LaAuInGa2 (Imm2)
functional: r2SCAN
volume per atom: 22.1 A^3/atom

Nb₂IrPtSi₂ (P2₁/c), (2,2) superlattice
functional: PBEsol
volume per atom: 14.8 A^3/atom

Ta₆AgAu (P4/mmm), (1,1) superlattice
functional: LDA
volume per atom: 17.0 A^3/atom

AgGa₃As₂Se₂ (P-4m2)
functional: PBEsol
volume per atom: 23.6 A^3/atom

Sc4Te2SeS (R3m), 1 + 1 superlattice
functional: PET-OMAD-S (machine-learned potential)
volume per atom: 21.1 A^3/atom

NiAs-type titanium monoselenide
functional: N12
volume per atom: 16.1 A^3/atom
expt.: volume = 17.06 Å³/atom (diffraction)

Sc₂Ir₄SnGe (P4/nmm), (2,2) superlattice
functional: PBEsol
volume per atom: 15.6 A^3/atom

TiSnS₄ (P-4m2), (2,2) superlattice
functional: PET-OMat-S (machine-learned potential)
volume per atom: 22.3 A^3/atom

HoTiGe (P4/nmm)
functional: r2SCAN
remark: doubtful
volume per atom: 20.8 A^3/atom
expt.: volume = 20.34 Å³/atom (diffraction)

MgAgHf₂Zr₂Pd₂ (P4mm), (2,2) superlattice
functional: r2SCAN
volume per atom: 19.4 A^3/atom

Mg2Si (Fm-3m)
functional: OFR2
volume per atom: 20.9 A^3/atom
expt.: volume = 21.22 Å³/atom (diffraction)

zinc-blende SiGe (F-43m)
functional: vdW-DF-C09
volume per atom: 21.9 A^3/atom

W₃Au (Pm-3n)
functional: HISS
volume per atom: 15.8 A^3/atom

LaFeGe (P4/nmm)
functional: HSE06
volume per atom: 20.7 A^3/atom

ScAgCuGa (F-43m)
functional: r2SCAN
volume per atom: 16.1 A^3/atom

AgNi (Cmmm)
functional: EAM (force field)
volume per atom: 14.5 A^3/atom